Simulation summary

spinel GeCu₂O₄ in I4₁/amd, tetragonal | r2SCAN+rVV10 (remark: not the ground state) | theoretical widest gap near the Fermi level: 0.783 eV | theoretical gap between filled and empty levels: 0.783 eV
Cd5ZnSTe5 in Pmm2 | r2SCAN meta-GGA | theoretical widest gap near the Fermi level: 1.100 eV | theoretical gap between filled and empty levels: 1.100 eV
Zr₂Sn₃S₇Se₃ in P1, triclinic, Ti-for-Zr substitution (next to 6 S), 1 in 4 | PBE0 | theoretical widest gap near the Fermi level: 2.075 eV | theoretical gap between filled and empty levels: 2.075 eV
In3Al2P5 in Cm | GW (G0W0@HSE06) | theoretical widest gap near the Fermi level: 2.280 eV | theoretical gap between filled and empty levels: 2.280 eV [expt.: In3Al2P5 (alloy, P63mc): band gap = 2.23 eV (nanostructure, 300 K, photoluminescence)]
actinium manganese nickel oxide Ac₂MnNiO₆ in C2/m, monoclinic, Ge-for-Mn substitution, 1 in 4 | HSE06 hybrid DFT | theoretical widest gap near the Fermi level: 2.704 eV | theoretical gap between filled and empty levels: 2.704 eV | net spin moment of the cell: 17 μB | largest spin moment on one atom: 2.840 μB
GaSb (gallium antimonide), Ta-for-Ga substitution, 6.25% Ta | PBE0 (remark: doubtful: differences from other cells or methods may come from unequal k-meshes, smearings or other settings) | theoretical widest gap near the Fermi level: 1.411 eV | theoretical gap between filled and empty levels: 1.411 eV [expt.: undoped GaSb (zinc-blende, F-43m): band gap = 0.68 eV (direct)]
K₂TiO₃ (potassium metatitanate) in Cmcm, orthorhombic, Cs-for-K substitution, 1 in 12 | N12-SX | theoretical widest gap near the Fermi level: 5.312 eV | theoretical gap between filled and empty levels: 5.312 eV
InAl3B2P6 in P3m1 | r2SCANh | theoretical widest gap near the Fermi level: 0.304 eV | theoretical gap between filled and empty levels: 0.304 eV
chromium gallium aluminum oxide CrGa₂AlO₆ in R3, rhombohedral, neutral Ga vacancy (site 2 of 2), 40-atom cell | HSE06 hybrid DFT | theoretical widest gap near the Fermi level: 2.157 eV | theoretical gap between filled and empty levels: 0.751 eV | net spin moment of the cell: 9 μB | largest spin moment on one atom: 2.777 μB
Ga4Al4N7P in Pm | HSE06 hybrid DFT | theoretical widest gap near the Fermi level: 0.761 eV | theoretical gap between filled and empty levels: 0.761 eV
chalcopyrite silver aluminum selenide, In-for-Ag substitution, 1 in 8 | revPBE0 (remark: doubtful) | theoretical widest gap near the Fermi level: 1.201 eV [expt.: undoped AgAlSe2 (chalcopyrite, I-42d): band gap = 2.55 eV]
GeSi5 in P63mc, neutral Ge vacancy, 48-atom cell | HSE06 hybrid DFT | theoretical widest gap near the Fermi level: 0.204 eV
KLiRhF6 in P312 | B1WC | theoretical widest gap near the Fermi level: 2.238 eV | theoretical gap between filled and empty levels: 1.808 eV | largest spin moment on one atom: 0.762 μB
M-type lutetium tantalate in C2/c, monoclinic | r2SCAN meta-GGA | theoretical widest gap near the Fermi level: 4.549 eV | theoretical gap between filled and empty levels: 4.549 eV
barium indium telluride BaIn₂Te₄ in I422, tetragonal | r2SCAN+D3(BJ)-ATM | theoretical widest gap near the Fermi level: 1.216 eV | theoretical gap between filled and empty levels: 1.216 eV
SnSSe in C2, monoclinic, neutral antisite Sn on the Se sublattice, 36-atom cell | r2SCAN meta-GGA | theoretical widest gap near the Fermi level: 1.347 eV | theoretical gap between filled and empty levels: 1.347 eV [expt.: SnSSe (alloy, P-3m1): band gap = 1.59 eV (nanostructure, diffuse reflectance)]
magnesium zinc gallium oxide MgZnGa₄O₈ in C2/m, monoclinic, neutral interstitial O, 28-atom cell | HISS | theoretical widest gap near the Fermi level: 4.840 eV | theoretical gap between filled and empty levels: 4.840 eV [expt.: undoped Zn0.5Mg0.5Ga2O4 (alloy, spinel, Fd-3m): optical gap = 4.75 eV (single crystal, 298 K, direct, from α² extrapolation, optical absorption)]
lanthanum yttrium lutetium oxide La₂YLuO₆ in R3, rhombohedral | HSE06 hybrid DFT | theoretical widest gap near the Fermi level: 5.476 eV | theoretical gap between filled and empty levels: 5.476 eV
In₃GaPAs₃ in P1, triclinic, Sb-for-As substitution (next to 4 In), 1 in 12 | HSE06 hybrid DFT | theoretical widest gap near the Fermi level: 0.485 eV | theoretical gap between filled and empty levels: 0.485 eV
scandium indium aluminum nitride Sc₃InAl₂N₆ in Cm, monoclinic, neutral antisite Al on the Sc sublattice (site 3 of 3), 36-atom cell | HSEsol | theoretical widest gap near the Fermi level: 2.550 eV | theoretical gap between filled and empty levels: 2.550 eV
magnesium cadmium zinc oxide Mg₃CdZn₂O₆ in Pmm2, orthorhombic, Cu-for-Zn substitution (site 1 of 2), 1 in 8 | CAM-B3LYP | theoretical widest gap near the Fermi level: 5.530 eV | theoretical gap between filled and empty levels: 5.530 eV | net spin moment of the cell: 1 μB | largest spin moment on one atom: 0.789 μB
thortveitite (Sc2Si2O7) in C2/m, Ta substituting for Sc, 1 in 6 | HSE06 hybrid DFT | theoretical widest gap near the Fermi level: 4.486 eV | theoretical gap between filled and empty levels: 1.393 eV | net spin moment of the cell: 2 μB | largest spin moment on one atom: 1.019 μB
niobium vanadium oxide NbVO₅ in Pnma, orthorhombic, Bi-for-Nb substitution, 1 in 4 | r2SCAN meta-GGA | theoretical widest gap near the Fermi level: 1.858 eV | theoretical gap between filled and empty levels: 1.858 eV
tetragonal magnesium orthotitanate, Sc-for-Ti substitution, 1 in 4 | HSE06 hybrid DFT | theoretical widest gap near the Fermi level: 4.426 eV | theoretical gap between filled and empty levels: 0.174 eV | net spin moment of the cell: 1 μB | largest spin moment on one atom: 0.309 μB